- cubic calcium metasilicate perovskite, -1.5% uniaxial strain along [001]: WC computed min. direct gap 5.107 eV
- zirconium disulfide (Fd-3m, cubic): r²SCANh computed min. direct gap 1.295 eV
- Sc3In3WO12 (R3): OFR2 computed min. direct gap 3.213 eV
- YLuO3 (Pnma), +3% biaxial strain in the (100) plane, other dimensions held: r2SCAN meta-GGA computed min. direct gap 4.564 eV
- tetragonal cesium lead bromide, -2% uniaxial strain along [001]: B3LYP computed min. direct gap 3.183 eV
- Y4S3O4 (Amm2): HSE06 hybrid DFT computed min. direct gap 3.227 eV
- C2I4O2Pt2 (C2/c, monoclinic), at 1 GPa: rev-vdW-DF2 computed min. direct gap 1.298 eV
- hafnium triselenide (P2_1/m, monoclinic), +2% uniaxial strain along [100], other dimensions held: r²SCAN+D3(BJ) computed min. direct gap 0.902 eV
- KInBr3 (R3, rhombohedral), on the lattice of KInCl3: GW (G0W0 from r²SCAN) computed min. direct gap 2.915 eV
- cubic zinc selenide: HSEsol computed min. direct gap 2.362 eV; vs measured: band gap = 2.8 eV (0 K)
- InB3N2As2 (Pmm2, orthorhombic): rev-vdW-DF2 computed min. direct gap 0.264 eV
- CaS2C2O6H6 (R-3, rhombohedral), on the lattice of CaS2C2O6F6: HSE06+D3(BJ) computed min. direct gap 6.347 eV
- Rb2GeClBr5 (I4mm, tetragonal): DSH computed min. direct gap 3.545 eV
- hafnium diselenide (R-3m, rhombohedral): PBEsol0 computed min. direct gap 2.826 eV; vs measured: HfSe2 (1T, P-3m1): smallest direct gap = 2.02 eV (reflectivity)
- BeCaO2 (I-42d, tetragonal), +1% biaxial strain in the (001) plane: HSE06 hybrid DFT computed min. direct gap 6.611 eV, median of the energy distribution of optical transitions 11.87 eV, E_strain 1.462 meV per atom, mean in-plane stress σ_∥ (positive = tensile) 2.276 GPa
- Sc2BiSbSe6 (Cm, monoclinic): r²SCAN+D3(BJ) computed min. direct gap 1.160 eV